Within rev-vdW-DF2, a neutral Pt antisite on the S site (Pt_S) (site 4 of 4) in PtSnS₄ in No. 156 (24-atom cell) is found to have a mean outward shift of the defect site's first shell of neighbours of -0.095 Å and a largest shift of a host atom of 0.243 Å.
Within r2SCAN+D3(BJ)-ATM, Ga₃In₂Sb₅ in No. 1 is found to have a theoretical gap between filled and empty levels of 0.000 eV.
wurtzite zinc monosulfide (112̄0) in No. 186 (3.8 Å film) was studied in HSE06@PBE, where its ionization potential equals 7.15 eV. When ZnS (phase not stated) is measured, the ionisation energy is 7.5 eV (photothreshold).
NbTaNa₂O₆ (112̄0) in No. 148 (11.0 Å film) was studied in PW91, where its theoretical band gap equals 2.79 eV.
W3MoGe3Si5 in Cm was studied in PBE, where its density of states within about 0.4 eV of the Fermi level equals 0.182 states/eV per atom.
A neutral Bi antisite on the Lu site (Bi_Lu) in Bi₂LuO₄Cl in No. 123 (32-atom cell, from the pure elements) was studied in r2SCAN (remark: doubtful: it includes the strain energy of another functional's geometry), where its formation energy equals 7.14 eV.
The (110) surface of zinc-blende GaP in F-43m (5.8 Å film) was studied in rSCAN, where its electron affinity equals 5.09 eV. Experiment gives the (110) surface of GaP (F-43m) an electron affinity of 3.74 eV ((110) face, photoemission ionisation energy less the band gap).
Within PBEsol, substitutional Ta on the Nb site (Ta_Nb) in copper niobium selenide (Cu₃NbSe₄) in No. 111 (under -3% of biaxial strain in the (001) plane (on the ordered crystal's own axes), 1 in 4) is found to have a lattice constant a of 5.426 Å, a lattice constant c of 5.679 Å, a mean distance from the doped site to its 10 nearest neighbours of 2.635 Å and a change in volume per atom of 0.086 %.